Calculated properties

PBEsol predicts that SrPd2As2 [P4/nmm] has a volume of 19 Å³/atom.
PBE+D3(BJ) gives CuSe [P4/nmm] a volume of 18 Å³/atom. Experimentally, CuSe (P63/mmc) has a volume of 19.31 Å³/atom (diffraction).